Calculated properties

With GLLB-SC, we obtain for Pb2GaTaN4 (space group P4mm, #99) (P = 9 GPa) a calculated band gap of 1.3 eV.

With HSE06, we obtain for W2SSe2Te (space group P3m1, #156) (ordered P3m1 structure with 10% unlike-atom pairs) a calculated band gap of 0.4 eV.

With PBE, we obtain for TaVN2 (space group Imm2, #44) (-4.5% axial strain in the [010] direction) a calculated band gap of 0.0 eV.

Calculations on Na6PbWO8 (space group P2, #3) with HSE06 yield a calculated band gap of 3.2 eV.

Calculations on La3YO6 (space group Pm, #6) (biaxial ε_∥ = -0.5%, (001) plane) with r2SCAN yield a calculated band gap of 4.2 eV.

With HSE06@PBE, we obtain for YHfNO2 (space group Pmma, #51) a calculated band gap of 2.2 eV.

With HSE06@PBE, we obtain for CuAu-ordered GaAlAs2 (space group P-4m2) (+3% uniaxial strain along [100]) a calculated band gap of 1.5 eV.

With PBEsol, we obtain for KNaNb2O6 (space group R3m, #160) a calculated band gap of 2.2 eV.

Calculations on hexagonal CsMgCl3 (biaxial ε_∥ = -1.5%, (0001) plane) with revTPSS yield a calculated band gap of 5.7 eV. Experiment gives unstrained CsMgCl3 (P63/mmc) a band gap of 8.5 eV.

Calculations on NiAl2In (space group P2/m, #10) (biaxial ε_∥ = +2.4%, (001) plane) with PBE yield a calculated band gap of 0.0 eV.

With HSE06, we obtain for Cu2AlGaO4 (space group P-31m, #162) a calculated band gap of 3.0 eV. Experiment gives CuAl0.5Ga0.5O2 (alloy, R-3m) a band gap of 2.84 eV (optical absorption).

Calculations on Ta3MoVC5 (space group R3m, #160) with LDA (VWN) yield a calculated band gap of 0.0 eV.

With HSE06@PBE, we obtain for B5AlN6 (space group R3, #146) (+2% axial strain in the [0001] direction) a calculated band gap of 6.6 eV.

With PBEsol, we obtain for PbGe7 (space group Pmm2, #25) a calculated band gap of 0.0 eV.

Calculations on GeC3 (space group P-4m2) with GW (G0W0@PBE) yield a calculated band gap of 2.1 eV.

Calculations on CaMn2Sb2 (space group P-3m1, #164) (-2.4% biaxial strain in (0001), no Poisson relaxation) with BLYP (remark: doubtful: the gap is so narrow that the bands may be crossed or inverted) yield a calculated band gap of 0.1 eV.